HSEsol run on TiCu8 [I4/mmm, No. 139] finished: calculated band gap = 0.0 eV
r²SCAN run on HfMn8Al3 [P3m1, No. 156], neutral aluminum vacancy (next to 4 Al and 12 Mn), 36 atoms/cell (remark: doubtful) finished: near-Fermi-level density of states (DOS, window half-width ≈ 0.4 eV) = 0.768 states/eV per atom, spin polarization around the Fermi energy = -29.72 %, net spin magnetic moment per cell = 25 μB, maximum atom-resolved spin moment = 3.288 μB
r²SCAN+rVV10 run on Sc2Ni6Si (100) [C2/m, No. 12], film thickness 8.3 Å finished: near-Fermi-level density of states (DOS, window half-width ≈ 0.2 eV) = 0.644 states/eV per atom
SevenNet-l3i5 (machine-learned potential) run on Sc4CSe3 [Cmmm], neutral C vacancy, 32-atom cell, from the pure elements finished: energy of formation = 1.9 eV
r²SCAN run on FeCo7 [P-6m2, No. 187], aluminum-on-cobalt substitution (site 3 of 4), 14.3% Al doping finished: near-Fermi-level density of states (DOS, window half-width ≈ 0.4 eV) = 0.728 states/eV per atom, spin polarization around the Fermi energy = -60.58 %, net spin magnetic moment per cell = 13.2 μB, maximum atom-resolved spin moment = 2.866 μB
r²SCAN run on Ag3AsO4 [P-43n, No. 218], aluminum-on-silver substitution, 8.33% Al doping finished: avg. dopant–NN distance (4 neighbors) = 1.766 Å, relative variation of the volume per atom = 0.531 %
GGA-PBEsol run on GaAlSSe2 [Cc], (010) surface, 5.7 Å film finished: ionization energy = 5.9 eV
MS-B86bl run on NpPd2Si2 [I4/mmm, No. 139] (remark: not the ground state) finished: calculated band gap = 0.0 eV
PBEsol+DMFT run on FeCoGe4 [Cmmm] finished: calculated band gap = 0.0 eV
GGA-PBEsol run on NiPt [Pmc21, No. 26] finished: near-Fermi-level density of states (DOS, window half-width ≈ 0.4 eV) = 1.518 states/eV per atom, spin polarization around the Fermi energy = -36.90 %, maximum atom-resolved spin moment = 0.674 μB; vs measured: Ni0.5Pt0.5 (alloy, Fm-3m): ordered moment = 0.28 μB (for Ni, magnetic diffuse neutron scattering)
HSE run on InAu2Sb [R-3m] finished: near-Fermi-level density of states (DOS, window half-width ≈ 0.2 eV) = 0.389 states/eV per atom, mean Fermi velocity ⟨v_F⟩ = 12.28 10⁵ m/s
r²SCAN run on Sc5As3 [P63/mcm, No. 193] finished: near-Fermi-level density of states (DOS, window half-width ≈ 0.4 eV) = 0.710 states/eV per atom
HSE run on RuCo2Ni (11-20) [P-6m2, No. 187], film thickness 6.4 Å (remark: doubtful: the run may have ended in a false, metastable or unconverged electronic or spin state) finished: maximum atom-resolved spin moment = 2.225 μB
HSE run on Ca2Ga3Al [Cm, No. 8] finished: near-Fermi-level density of states (DOS, window half-width ≈ 0.2 eV) = 0.252 states/eV per atom
HISS run on PtAg3 [Pm-3m, No. 221] finished: near-Fermi-level density of states (DOS, window half-width ≈ 0.4 eV) = 0.214 states/eV per atom
GGA-PBEsol run on PbSn2Se2Te [P3m1, No. 156] finished: Hill shear modulus = 30.57 GPa, Young's modulus (Voigt–Reuss–Hill average) = 76.51 GPa, second-order elastic constant C11 = 91.16 GPa, second-order elastic constant C12 = 25.00 GPa, second-order elastic constant C13 = 39.19 GPa, second-order elastic constant C33 = 72.60 GPa
r²SCAN run on Mg4Ir2GeSi [P-6m2] finished: unit-cell parameter a = 4.218 Å, unit cell dimension c = 8.796 Å
MACE-MPA-0 (machine-learned potential) run on Sr2AgGa (010) [Amm2, No. 38], film thickness 6.8 Å finished: surface energy = 0.5 J/m^2
HISS run on InAlO3, slab model of the (100) surface, thickness t ≈ 10 Å (ordered-cell indices), Se substitution at the outermost O sites finished: calculated direct gap E_g,dir = 2.536 eV
GGA-PBEsol run on SrCd2, (110) film, about 11 Å thick finished: WF = 3.1 eV
r²SCAN run on Hf4AlC2Te [P-6m2], (11-20) surface, 6.7 Å film finished: avg. NN distance r_NN = 2.334 Å, slab thickness between the outermost nuclei = 6.573 Å, shortest interatomic distance = 2.150 Å
GGA-PBEsol run on Hf4ZrC5 (110) [I4/m, No. 87], film thickness 15.5 Å finished: calculated band gap = 0.0 eV
r²SCAN run on CdZn2S3 (100) [Imm2, No. 44], film thickness 3.9 Å finished: surface energy = 0.4 J/m^2
HSE run on Hf2Ta2C3 (001) [C2/m, No. 12], film thickness 10.6 Å finished: near-Fermi-level density of states (DOS, window half-width ≈ 0.2 eV) = 0.306 states/eV per atom